Simulation summary

AgLiTe [P4/nmm] by r2SCAN+rVV10 → average volume per atom 23.3 Å^3/atom
Cs2TiI4Cl2 [I4/mmm] by r2SCAN+rVV10 → average volume per atom 38.1 Å^3/atom
ordered Cs1.5Li1.5Sb0.5As0.5 [R3m] by hybrid DFT (HSE06) → calculated minimum direct band gap 2.03 eV
LiLaSn2 [Cmcm], no spin by DFT (r2SCAN) → mass density 6.28 g/cc, E_coh per atom 3.72 eV/atom, electronic density of states at the Fermi level N(EF) 0.262 per eV per atom
U3As2N3 [P3m1] by DFT (r2SCAN) → formation enthalpy -1.34 eV/atom
RbCsO [F-43m] by hybrid DFT (HSE06) → calculated band gap 2.73 eV
silicon diiodide (SiI2) [P-3m1] by rev-vdW-DF2 → formation enthalpy -0.09 eV/atom
BiCs3F6 [P2_1/c] by DFT-PBE → net magnetic moment μ 0.00 Bohr magnetons per atom
RbNaMn2P2 [P4mm] by DFT (r2SCAN) → formation enthalpy -0.67 eV/atom
CuMnCl4 [P21/c] by a study of an altermagnet's splitting in HSE06 (with r2SCAN+rVV10's k-mesh correction) (remark: from a coarse k-mesh) → HSE06 mean altermagnetic band splitting 0.065 eV
CoCa2O4 [Pnma] by r2SCAN+U → formation enthalpy -2.33 eV/atom
PtRhCo6 [P-6m2] by DFT (r2SCAN) → maximum atomic magnetic moment μ_max 2.05 μB, μ0M 1.54 T, absolute spin polarisation at the Fermi level 66 %, ferromagnetic stabilization energy relative to the lowest competing magnetic order 69 meV per magnetic atom
La2Al2Si3 [R-3m] by DFT (r2SCAN) → net magnetic moment μ 0.00 Bohr magnetons per atom
Cd2Y [P4/mmm] by DFT (r2SCAN) → formation enthalpy -0.29 eV/atom
NaCrO5S [C2/c] by r2SCAN+U → average volume per atom 11.1 Å^3/atom
cubic perovskite CsCdBr3 [Pm-3m] by r2SCAN+rVV10 → formation enthalpy -1.48 eV/atom; vs experimental value: CsCdBr3 (P63/mmc): formation enthalpy = -743 kJ/mol, or -1.54 eV/atom (powder, 298.1 K, solution calorimetry)
Fe4MnTiSi2 [R-3m] by DFT-PBE → average volume per atom 11.2 Å^3/atom
AlNbNi2 [Fm-3m] by DFT (r2SCAN) → formation enthalpy -0.45 eV/atom
Au3NaRb2As2 [R3m] by r2SCAN+rVV10 → shear modulus μ 9 GPa, elastic modulus (E) 25 GPa
Na2WTcO6 [P21/c], metal: Na by DFT (r2SCAN) → reductive stability limit versus sodium metal 1.76 V, first-step Na uptake capacity 53 mAh/g, oxidative decomposition voltage relative to sodium metal 2.80 V, gravimetric capacity from sodium released in the initial oxidation step 47 mAh/g
bismuth(III) iodide (BiI3) [P4_22_12] by DFT-PBE → mass density 5.80 g/cc, formation energy with respect to competing phases 195 meV atom⁻¹, E_coh per atom 1.91 eV/atom; vs experimental value: BiI3 (R-3): density = 5.64 g/cm³ (printed as specific gravity), cohesive energy = 1.62 eV per atom (heats of formation)
BiLuPoSe2 [R3m] by optB86b-vdW → net magnetic moment μ 0.00 Bohr magnetons per atom
PbTlF3 [P4/nmm] by r2SCAN+rVV10 → net magnetic moment μ 0.00 Bohr magnetons per atom
HfTeSe [P3m1] by DFT (r2SCAN) → formation enthalpy -1.27 eV/atom